First-principles data

Within DFT-r2SCAN, Ge3N4W (space group P-1) is found to have a mean atomic volume of 14 Å^3/atom. Ga2N3Re (space group Cm) was studied in DFT-r2SCAN, where its mean atomic volume equals 11 Å^3/atom. Nb8Si (space group Cmcm) was studied in DFT-r2SCAN, where its mean atomic volume equals 18 Å^3/atom. Within DFT-r2SCAN, O5Y2Zn2 (space group C2/c) is found to have a mean atomic volume of 14 Å^3/atom. Within r2SCAN+rVV10, stannic oxide (space group P321) is found to have a mean atomic volume of 12 Å^3/atom. Experimentally, SnO2 (P42/mnm) has a volume of 11.91 Å³/atom (diffraction). Within r2SCAN+rVV10, PtSb4Zr2 (space group P21/m) is found to have a mean atomic volume of 23 Å^3/atom. Within DFT-r2SCAN, aluminium phosphate (space group P2) is found to have a mean atomic volume of 14 Å^3/atom. When AlPO4 (P3221) is measured, the volume is 12.88 Å³/atom (298 K, diffraction). hafnium carbonate (space group P63/mmc) was studied in r2SCAN+rVV10, where its mean atomic volume equals 14 Å^3/atom. FeN6Ta3 (space group Pcca) was studied in DFT-r2SCAN, where its mean atomic volume equals 11 Å^3/atom. Ag7Pd21Si12 (space group P-1) (no spin) was studied in DFT-r2SCAN, where its mean atomic volume equals 15 Å^3/atom. O5PmScSi (space group P21/c) was studied in DFT-r2SCAN, where its mean atomic volume equals 12 Å^3/atom. YNiTiS5 (space group Cm) was studied in r2SCAN+rVV10, where its mean atomic volume equals 19 Å^3/atom. Within r2SCAN+rVV10, Ru2P2Se (space group P21) is found to have a mean atomic volume of 15 Å^3/atom. Within DFT-r2SCAN, Ge3N4Zn3 (space group Pc) is found to have a mean atomic volume of 13 Å^3/atom. Co8(AsPO7)(P2O7)3 (space group P1) was studied in r2SCAN+U, where its mean atomic volume equals 11 Å^3/atom. Within DFT-r2SCAN, Be3N2 (space group R-3m) is found to have a mean atomic volume of 8 Å^3/atom. Experimentally, Be3N2 (Ia-3) has a volume of 6.75 Å³/atom (diffraction). NiTiW2 (space group P4/nmm) (no spin) was studied in DFT-r2SCAN, where its mean atomic volume equals 15 Å^3/atom. Within DFT-r2SCAN, CaCr6Sn (space group I4/mmm) is found to have a mean atomic volume of 17 Å^3/atom. Be3Te8SeO16F12 (space group Pm) was studied in HSE06+D3, where its mean atomic volume equals 14 Å^3/atom. Within r2SCAN+rVV10, FeIn2SiSe6 (space group P-4) is found to have a mean atomic volume of 27 Å^3/atom. CdMgSe2 (space group I-42d) was studied in r2SCAN+rVV10, where its mean atomic volume equals 27 Å^3/atom. Within r2SCAN+rVV10, NbSn3Te5 (space group P1) is found to have a mean atomic volume of 31 Å^3/atom. Within r2SCAN+rVV10, Bi3SbTe6 (space group R-3m) is found to have a mean atomic volume of 35 Å^3/atom. Fe3La2Sn5 (space group Pmma) was studied in DFT-r2SCAN, where its mean atomic volume equals 24 Å^3/atom.